Calculated properties

Ge2P2Te, free-standing 2D crystal
functional: PBEsol
a-axis lattice constant: 3.600 Å
average distance from each atom to its closest neighbor: 2.422 Å
distance between the outermost atomic planes: 7.668 Å

C7Si5 (Cm)
functional: PBE
E_form: 0.39 eV/atom

CsCrGeO4 (Pna21)
functional: PBE+U
computed lowest unoccupied minus highest occupied band energy on the Brillouin-zone sampling grid (can exceed the band gap, 0 if smaller than 0.1 eV): 1.65 eV

SnS (P4/nmm)
functional: LDA
remark: without LO-TO splitting
highest Γ-point phonon frequency: 211 cm⁻¹

Hf2S3Te (P3m1)
functional: PBE
mean density of states in a window of roughly ±0.2 eV centred on E_F: 0.375 states/eV per atom

PdRuSi (P-62m)
functional: PET-OMat-S (machine-learned potential)
remark: without LO-TO splitting
highest Γ-point phonon frequency: 392 cm⁻¹

rock-salt TiC (Fm-3m)
functional: PBE+SOC
K_0: 252 GPa
experiment: bulk modulus = 240 GPa

Pb2Sn2I7Br, free-standing 2D crystal, both in-plane lattice constants changed by +2%
functional: PBE
computed direct gap E_g,dir: 2.405 eV

fluorite-type SnO2 (Fm-3m)
functional: PBE
lowest optical-branch frequency at the BZ center (negative for an imaginary mode): 291.4 cm⁻¹

HfZrO4 (P-4m2), uniaxial strain ∥ [110]: +3%
functional: vdW-DF2
remark: doubtful
hole conductivity effective mass (directional harmonic mean): 1.536 m_0

orthorhombic perovskite BaTiO3, (001)-plane biaxial strain: +1.2%
functional: PBEsol
computed direct gap E_g,dir: 2.353 eV
experiment: unstrained BaTiO3 (tetragonal, P4mm): smallest direct gap = 3.05 eV (single crystal, 298 K, from k^2 extrapolation, optical absorption edge)

CoNiSi2 (Pmn2_1), (100)-plane biaxial strain: -0.5%
functional: PBE
mean density of states in a window of roughly ±0.2 eV centred on E_F: 0.350 states/eV per atom
strain energy E_s: 0.123 meV atom⁻¹
half-trace of the in-plane stress tensor (compression negative): -0.550 GPa